{"formula": "CuAlNCl", "sg": "No. 160", "xc": "PBEsol", "cell volume per atom [Å³ per atom]": 15.6}
{"formula": "W₃VS₈", "sg": "No. 44", "case": "ε = +1% along [100], all other strain components zero", "xc": "LDA", "N(E) within ~0.4 eV of EF [states/eV per atom]": 0.231, "E_strain [meV/atom]": 1.319, "longitudinal stress in uniaxial tension (+) or compression (−) [GPa]": 2.506}
{"formula": "LiAsSe₂", "sg": "No. 12", "xc": "HSE06@PBE", "theoretical bandgap energy [eV]": 0.71, "measured": "LiAsSe2 (Cc): band gap = 1.11 eV (powder)"}
{"formula": "HfGeO₄", "sg": "No. 65", "xc": "TPSS", "cell volume per atom [Å³ per atom]": 11.2, "measured": "HfGeO4 (I41/a): volume = 10.34 Å³/atom (diffraction)"}
{"formula": "InGaAl₂P₄", "sg": "No. 160", "case": "-0.75% (101̄0) biaxial strain", "xc": "PBE+D3", "cell volume per atom [Å³ per atom]": 21.9}
{"formula": "TiTaO₄", "sg": "No. 115", "xc": "PBEsol", "cell volume per atom [Å³ per atom]": 10.1}
{"formula": "CdPTe₃", "sg": "No. 148", "xc": "LDA", "theoretical minimum direct band gap [eV]": 0.465}
{"formula": "α-cristobalite GeO₂", "case": "-1.6% (110) biaxial strain", "xc": "PBEsol", "E_strain [meV/atom]": 1.414, "direction-averaged in-plane stress σip (positive for tension) [GPa]": -0.645}
{"formula": "MnFeCoNi₅", "sg": "No. 25", "xc": "MEAM (force field)", "cell volume per atom [Å³ per atom]": 11.3}
{"formula": "Ge₂SeTe", "sg": "No. 31", "case": "+1.12% shear deformation between [001] and [010]", "xc": "GW (G0W0 from PBEsol)", "theoretical bandgap energy [eV]": 0.61}
{"formula": "Au₂P", "sg": "No. 227", "xc": "PBEsol", "E_form [eV/atom]": 0.61}
{"formula": "In2GaAlS6", "sg": "Cm", "xc": "PBE", "cell volume per atom [Å³ per atom]": 21.7}